| compound | symmetry | case | method | remark | valence band maximum below the vacuum level [eV] | measured |
|---|---|---|---|---|---|---|
| In₂GaAlSe₆ | Cm, no. 8 | free-standing 2D crystal, 2 layers | rSCAN | doubtful | 5.66 | - |
| CsPbBr3 | I4/mcm | (100) surface, 11.9 Å film | PBE | - | 5.47 | CsPbBr3 (perovskite, Pnma): ionisation energy 5.5 eV (film, ultraviolet photoelectron spectroscopy) |
| ordered CdS₀.₂Te₀.₈ | R3m, no. 160 | (112̄0) surface plane, 6.8 Å film | PBE+D3 | - | 5.23 | - |
| W₂MoS₄Se₂ | Cm, no. 8 | free-standing 2D crystal, 1 layer | LDA | doubtful | 6.09 | - |
| alpha-SnO | P4/nmm | sheet, 2 layers | PBE+D3(BJ) | - | 4.53 | SnO (P4/nmm): ionisation energy 4.65 eV (film, p-type, measured in air, photoelectron spectroscopy in air) |
| VCrP₂Se₈ | C2, no. 5 | free-standing 2D crystal, 1 layer | r2SCAN+rVV10 | - | 5.47 | - |
| ZrSiO4 | I41/amd | (110) surface, 4.7 Å film | PBE | - | 7.77 | - |
| NbP | I41md | (110) surface, 8.3 Å film | PBE | - | 3.97 | - |